First-principles data

Task: estimate the HSE06 hybrid DFT result for the orthorhombic ordered Mg0.2Cd0.2Zn0.6Te(100) surface (Imm2, No. 44) (4.4 Å film).
Answer: mean distance to the nearest neighbour 2.628 Å, distance between the film's outermost nuclei 3.066 Å and shortest distance between two atoms 2.576 Å

Task: estimate the DFT-LDA result for the monoclinic GeSiN2O(010) surface (Cc, No. 9) (5.6 Å film).
Answer: electron affinity 4.52 eV

Task: estimate the SG4 result for the orthorhombic NiZrSi2(001) surface (Cmcm, No. 63) (13.4 Å film).
Answer: density of states within about 0.2 eV of the Fermi level 0.327 states/eV per atom

Task: estimate the HSE06 hybrid DFT result for a 2D form of ordered In0.875Ga0.125Se0.625S0.375 (remark: doubtful).
Answer: ionization potential 6.46 eV

Q: What does PET-OMat-S (machine-learned potential) give for tetragonal Al3Ag4 (I4/mmm, No. 139)?
A: The formation energy is -0.06 eV per atom.

Q: What does HSE06 hybrid DFT give for a P-on-N substitution (next to 4 Hf) in orthorhombic Hf2CuLaN4 (Cmcm, No. 63) (1 in 16)?
A: The substitution energy is 1.65 eV.

Q: What does PET-OMat-S (machine-learned potential) give for Ga5P2Sb3 (Imm2)?
A: The volume is 26.0 Å³ per atom.

Task: estimate the r2SCAN meta-GGA result for a neutral Pd vacancy (11-fold site) in Pd5CuAs (P4/mmm) (28-atom cell).
Answer: density of states within about 0.4 eV of the Fermi level 0.535 states/eV per atom

Task: estimate the MACE-MPA-0 (machine-learned potential) result for a Ga-on-Si substitution in hexagonal Al3FeY3Si2 (P-62m, No. 189) (1 in 6).
Answer: substitution energy 0.53 eV

Task: estimate the PET-MAD-S 1.6 (machine-learned potential) result for tetragonal ZnAu2Ca2 (P4/mbm, No. 127).
Answer: formation energy -0.65 eV per atom

Q: What does DFT (PBEsol) give for tetragonal InNb5 (P4/mmm, No. 123)?
A: The volume is 18.1 Å³ per atom.

Task: estimate the r2SCAN+rVV10 result for tetragonal Zn5La4Ca (P4/mmm, No. 123).
Answer: volume 25.7 Å³ per atom

Q: What does DFT (PBEsol) give for rhombohedral Cu6SeS3Cl4 (R3, No. 146)?
A: The volume is 20.4 Å³ per atom.

Task: estimate the HSE06 hybrid DFT result for an In-on-Zn substitution in hexagonal Zn2Sr2Sb2O (P63/mmc, No. 194) (1 in 12) (remark: doubtful: it includes the strain energy of another functional's geometry).
Answer: substitution energy 1.39 eV

Q: What does HSE06 hybrid DFT give for a Mg-on-Ta substitution in CuAl2-type NiTa2 (1 in 16)?
A: The density of states within about 0.4 eV of the Fermi level is 0.666 states/eV per atom.

Q: What does DFT (PBEsol) give for a Mg-on-Ca substitution (site 2 of 2) in two-layer pseudowollastonite (CaSiO3) (1 in 6)?
A: The substitution energy is 1.82 eV.

Q: What does DFT (PBEsol) give for a Mo-on-Fe substitution in rhombohedral Fe3MnSi4 (R3, No. 146) (1 in 12)?
A: The lattice constant a is 6.289 Å, the lattice constant c is 7.701 Å, the mean distance from the doped site to its 13 nearest neighbours is 2.594 Å and the change in volume per atom is 2.144 %.

Q: What does r2SCAN meta-GGA give for neutral interstitial Cu in triclinic Sn2Si5CGe6 (P1, No. 1) (28-atom cell)?
A: The net spin moment of the cell is 0.996 μB and the largest spin moment on one atom is 0.115 μB.

Task: estimate the OFR2 result for a neutral Ir antisite on the La site (4-fold site) in orthorhombic AuIrLa3 (Cmcm, No. 63) (30-atom cell).
Answer: density of states within about 0.4 eV of the Fermi level 0.877 states/eV per atom

Q: What does r2SCAN meta-GGA give for the (001) surface of InP (P42/mnm) (18.7 Å film)?
A: The electron affinity is 4.23 eV.
Experiment gives InP (zincblende, F-43m) an electron affinity of 4.38 eV.

Task: estimate the rSCAN result for a neutral missing As atom (next to 4 Al and 2 Ga) in triclinic Al6GaP3As4 (P-1, No. 2) (28-atom cell, from the pure elements) (remark: doubtful: it includes the strain energy of another functional's geometry).
Answer: formation energy 0.44 eV

Q: What does PET-OMat-S (machine-learned potential) give for substitutional Ni (14-fold site) in A15 Cr (1 in 32)?
A: The substitution energy is 0.71 eV.

Q: What does SOGGA11 give for a neutral Ge antisite on the Al site (next to 3 Ge and 1 Pt) in rhombohedral Al6PtY2Ge4 (R-3m, No. 166) (52-atom cell, from the pure elements) (remark: doubtful: it includes the strain energy of another functional's geometry)?
A: The formation energy is 1.32 eV.

Task: estimate the HISS result for the (10-10) surface of YPt2Sn (P63/mmc) (11.7 Å film).
Answer: computed band gap 0.00 eV